Simulation summary

| formula | case | measured | theory | static dielectric constant |
|---|---|---|---|---|
| cubic ceria | -3% biaxial strain in the (110) plane | unstrained CeO2 (Fm-3m): static permittivity 23 (microwave dielectric resonator) | PBEsol | 25.8 |